First-principles data

| Crystal | Symmetry | System | Functional | Remark | Result | lab value |
|---|---|---|---|---|---|---|
| rhombohedral GeAs₂Te₄ | R3̄m | Br_Te (6-fold site), 1-in-16 replacement | vdW-DF | - | theoretical widest gap near the Fermi level 0.389 eV; theoretical gap between filled and empty levels 0.000 eV | - |
| tetragonal LaAu₄ | I4/mmm | (0 0 1) face, 7.2-Å-thick slab | TM | - | work function 3.75 eV | - |
| hexagonal NbMo₃S₄Se₄ | P6̄m2 | - | HSE06+D3(BJ) | - | density of states within about 0.4 eV of the Fermi level 0.172 states/eV per atom; shear modulus (Hill average) 49.16 GPa; Young's modulus (Hill average) 119.4 GPa; elastic constant C11 222.7 GPa; elastic constant C12 59.98 GPa; elastic constant C13 14.21 GPa | - |
| Ti3Co2Al | P4/mmm | - | r2SCAN | doubtful: it includes the strain energy of another functional's geometry | energy of formation -0.36 eV/atom | - |
| orthorhombic CrSi₂ | Fddd | - | r2SCAN | - | volume 11.6 Å³/atom | CrSi2 (P6422): volume 12.02 Å³/atom (diffraction) |
| trigonal LaCuGa | P31m | Pd_Cu (next to 3 Ga and 6 La), 1-in-18 replacement | r2SCAN | - | substitution energy -1.41 eV | - |
| tetragonal BaSr₈Ca₄ | I4/m | - | r2SCAN | - | density of states within about 0.4 eV of the Fermi level 1.226 states/eV per atom | - |
| rhombohedral FeCo₅Pd | R3m | - | MACE-MPA-0 (machine-learned potential) | - | bulk modulus 174 GPa | - |
| trigonal Cd₂ZnSe₃ | P31m | (101̄0) face, 18.8-Å-thick slab | HSE06 | - | theoretical band gap 2.13 eV | bulk Cd2ZnSe3 (alloy, P63mc): band gap 1.99 eV (295 K, photoluminescence) |
| rhombohedral RhCo₂Al₄ | R3̄m | (112̄0) face, 10.2-Å-thick slab | PBEsol | - | density of states within about 0.2 eV of the Fermi level 0.684 states/eV per atom | - |
| orthorhombic Na₂AuCoO₄ | Amm2 | (0 1 0) face, 3.6-Å-thick slab | HISS | not the ground state | net moment 0.25 μB/atom | - |
| cubic Ra₂Sn | Fm3̄m | (1 1 1) face, 9.8-Å-thick slab | HSE06 | - | theoretical smallest direct gap 0.795 eV | - |
| cubic Ti₃Ni | Pm3̄n | Co_Ni, 1-in-8 replacement | LDA | doubtful: it includes the strain energy of another functional's geometry | substitution energy 0.18 eV | - |
| Cr4GeSe8 | F-43m | neutral Cr vacancy, 26-atom cell, from the pure elements | PBEsol | - | defect formation energy 1.77 eV | - |
| monoclinic Rh₇Pt₅ | C2/m | - | LDA | - | density of states within about 0.4 eV of the Fermi level 1.593 states/eV per atom | - |
| hexagonal BeLa₃CrS₇ | P6₃ | v_La×, 24-atom supercell | DD-r2SCANH | not the ground state; doubtful: the moment doesn't fit the electron count, so bands are partly filled on this k-mesh | theoretical widest gap near the Fermi level 1.227 eV; theoretical gap between filled and empty levels 0.000 eV; net spin moment of the cell 7.5 μB; largest spin moment on one atom 2.901 μB | - |